According to rVV10, Nb2 S10 Ta1 V1 (Pm) has a calculated band gap of 0.60 eV.
At the HISS level, a Cd1 Hg2 Te3(010) slab (Cc) (slab thickness = 6.9 Å) shows a calculated band gap of 1.86 eV.
According to rev-vdW-DF2, Al6 Cu1 Rh5 (Immm) has a calculated band gap of 0.00 eV.
At the DFT (LDA) level, an Ag4 Pt7(100) slab (C2/m) (slab thickness = 8.9 Å) shows a calculated band gap of 0.00 eV.
According to HISS+SOC, Hf2N (dihafnium nitride) (Pnnm) has a calculated band gap of 0.00 eV.
According to PBEsol+D3, Li5SbO5 (C2/m) has a calculated band gap of 3.28 eV.
At the PBEsol+DMFT level, Y5FeTe4 (I4/m) shows a calculated band gap of 0.00 eV.
According to hybrid DFT (HSE06), a CrB-type molybdenum monoboride(100) slab (slab thickness = 7.8 Å) has a calculated band gap of 0.00 eV. In experiments on bulk MoB (β, Cmcm), the band gap is 0 eV (metallic, no gap).
At the HISS+SOC level, a (10-10) film of Nb2RuAl3 (about 13 Å thick (on the ordered crystal's own axes), with Si for the outermost Al) shows a calculated band gap of 0.00 eV.
According to rev-vdW-DF2, a sheet of GeP (P-3m1) (3 layers) has a calculated band gap of 0.00 eV. Measurements on bulk GeP (C2/m) find a band gap of 0.9 eV.
At the hybrid DFT (HSE06) level, a C1 Hf2 Mg1(11-20) slab (R-3m) (slab thickness = 9.8 Å) shows a calculated band gap of 0.00 eV.
At the HLE16 level, an As1 Ru1 Te1(001) slab (P21/c) (slab thickness = 8.8 Å) shows a calculated band gap of 0.00 eV.